First-principles data

When BaCo2Ge2 (I4/mmm) is calculated with r2SCAN, the calculated band gap Eg is 0.00 eV.

We ran r2SCAN on Ca₃IrO₆ (P2₁/c, No. 14) and found that its calculated band gap Eg is 0.66 eV.

We ran HSE06 on Ca3Ge3V2O12 (Ia-3d) and found that its calculated band gap Eg is 3.29 eV.

We ran TASK on STeZr (P3m1, No. 156) and found that its calculated band gap Eg is 0.37 eV.

When N₂S₂ (P2₁/c, No. 14) is calculated with HSE06, the calculated band gap Eg is 3.57 eV.

When Ba₂NiO₄ (I4/mmm, No. 139) is calculated with r2SCAN, the calculated band gap Eg is 0.00 eV.

We ran HSE06 on S₃SbSc (P2₁/m, No. 11) and found that its calculated band gap Eg is 1.33 eV.

We ran r²SCANh on O₄SiZr (I4₁/amd, No. 141) and found that its calculated band gap Eg is 6.22 eV. In experiments on it, the band gap is 7.1 eV (estimate from synchrotron-excited luminescence spectra).

We ran HSE06 on Cu₂S₃Si (Cmc2₁, No. 36) and found that its calculated band gap Eg is 2.50 eV. When Cu2S3Si (Cc) is measured, the band gap is 2.56 eV (powder).

When B₂Ba₂CdO₆ (C2/m, No. 12) is calculated with HSE06, the calculated band gap Eg is 4.98 eV.

When GaInMgTe₄ (I4̄, No. 82) is calculated with HSE06, the calculated band gap Eg is 2.21 eV.

We ran B3LYP on CdTe and found that its calculated band gap Eg is 1.48 eV. Experimentally, it has a band gap of 1.5 eV (zinc blende).

When Li2SiS3 (Cc) is calculated with HSE06, the calculated band gap Eg is 4.27 eV.

We ran HSE06 on orthorhombic N₂SnZn (Pna2₁, No. 33) and found that its calculated band gap Eg is 1.33 eV.

We ran HSE06 on CLi₂N₂ (I4/mmm, No. 139) and found that its calculated band gap Eg is 4.87 eV.

We ran HSE06 on CdGeO₃ ilmenite and found that its calculated band gap Eg is 3.19 eV.